- AlTa3C2 (P6_3/mmc, no. 194), +1% uniaxial strain along [0001]: DFT (r2SCAN) atomic volume 13.3 Å3/atom [experiment: unstrained AlTa3C2 (P63/mmc): volume 13.32 Å³/atom (293 K, diffraction)]
- hcp Co (P63/mmc), +2% uniaxial strain along [0001]: DFT-PBEsol cell parameter a 2.443 Å, unit-cell parameter c 4.042 Å, density 9.365 g/cm³, mean distance to the closest neighbouring atom 2.443 Å, shortest Co–neighbor distance in the first coordination shell 2.443 Å, distance from Co to its farthest first-shell neighbor 2.465 Å [experiment: unstrained Co (hcp, P63/mmc): a = 2.507, c = 4.07 Å (298 K, average of several determinations); unstrained Co (hexagonal, P63/mmc): density 8.9 g/cm³ (298 K)]
- MnPdCo2 (P2_1/m, no. 11): optB88-vdW density of states within about 0.2 eV of the Fermi energy 1.479 states/eV per atom, spin polarization around the Fermi energy -15.54 %, maximum local spin moment 1.340 μ_B
- Cd5Se4Te (C2/m): DFT-PBEsol density 7.215 g/cm³, mean distance to the closest neighbouring atom 2.768 Å, cell parameter a 13.43 Å, b 3.995 Å, unit-cell parameter c 9.923 Å, β (conventional cell) 119.6 deg
- In3B3N4P2 (P3m1, no. 156): MACE-MPA-0 (machine-learned potential) (remark: doubtful: it includes the strain energy of another functional's geometry) E_form 0.55 eV per atom
- NbHf3Se8 (C2/m, no. 12): PET-MAD-S 1.6 (machine-learned potential) atomic volume 24.7 Å3/atom
- WMoS4 (P-6m2): PBE+D3(BJ) cell parameter a 3.151 Å, unit-cell parameter c 12.10 Å, density 6.512 g/cm³, mean distance to the closest neighbouring atom 2.403 Å, shortest S–neighbor distance in the first coordination shell 2.399 Å, distance from S to its farthest first-shell neighbor 2.407 Å
- InNi2Sb (Pmn2_1, no. 31): DFT-PBE density of states within about 0.2 eV of the Fermi energy 0.365 states/eV per atom
- β-cadmium indium selenide (I-4, no. 82): DFT-PBEsol hole effective mass (harmonic mean over directions) 0.216 m_e
- AlNiPt (P3m1, no. 156): DFT-PBE density of states within about 0.2 eV of the Fermi energy 0.665 states/eV per atom, mean Fermi velocity ⟨vF⟩ 4.439 10⁵ m/s, intraband plasma frequency ωp (isotropic average) 5.829 eV, unscreened plasma energy in the basal plane 6.419 eV, ħω_p,c 4.420 eV, product of resistivity and electron mean free path, averaged over directions 8.626 10⁻¹⁶ Ω m²
- NaCl-type barium telluride, +2.4% uniaxial strain along [001]: DFT-PBEsol ε(0) 13.4
- ordered In0.5Ga0.375Al0.125N (P3m1, no. 156): DFT (r2SCAN) hole effective mass (harmonic mean over directions) 0.347 m_e
- B1 lithium hydride, +3.6% shear strain between [110] and [001]: DFT-PBEsol (remark: without LO-TO splitting) maximum zone-center phonon frequency (no LO-TO splitting) 630 cm⁻¹ [experiment: unstrained LiH (Fm-3m): highest zone-centre phonon 592 cm⁻¹ (zone-centre TO phonon)]
- ordered Cd0.5Zn0.5S (P3m1, no. 156): vdW-DF-C09 effective mass of electrons 0.14 m_e
- Mg2SiO4 (P63mc): hybrid DFT (HSE06) calculated smallest direct gap 4.410 eV [experiment: Mg2SiO4 (Pnma): optical gap 8.4 eV (optical absorption and reflectivity)]
- ordered Hf0.5Zr0.5Mo2N3 (P312, no. 149): DFT-PBEsol wavenumber of the lowest-lying optical phonon at the Brillouin zone centre (negative if imaginary) 153.7 cm⁻¹
- AuIn8Sb (C222): PET-OMat-S (machine-learned potential) wavenumber of the lowest-lying optical phonon at the Brillouin zone centre (negative if imaginary) 15.10 cm⁻¹
- TiMo3S5Se3 (P3m1, no. 156): optB88-vdW density of states within about 0.4 eV of the Fermi energy 0.491 states/eV per atom
- ordered Sn0.1875Ge0.8125 (P3m1, no. 156): DFT-PBE cell parameter a 4.189 Å, unit-cell parameter c 27.55 Å, density 5.156 g/cm³, mean distance to the closest neighbouring atom 2.533 Å
- PbSnO3 (Amm2): r2SCAN+rVV10 (remark: doubtful: it includes the strain energy of another functional's geometry) E_form -1.72 eV per atom
- InBa2PO6 (P4/mmm, no. 123): PET-OMat-S (machine-learned potential) (remark: without LO-TO splitting) maximum zone-center phonon frequency (no LO-TO splitting) 999 cm⁻¹
- lanthanum aluminate (R-3, no. 148): DFT (LDA) density 5.915 g/cm³, mean distance to the closest neighbouring atom 1.982 Å, cell parameter a 5.258 Å, unit-cell parameter c 15.05 Å, avg. NN distance at the La site (6 neighbors) 2.426 Å [experiment: LaAlO3 (perovskite, R-3c): density 6.532 g/cm³ (from unit-cell volume)]
- MgCaAsI (Pmm2, no. 25), +1% biaxial strain in the (001) plane: PBE+D3 strain energy per atom 0.579 meV per atom, average in-plane stress (tensile positive) 0.268 GPa
- Sn6AgNiAu4 (P3m1, no. 156): DFT-PBEsol atomic volume 21.4 Å3/atom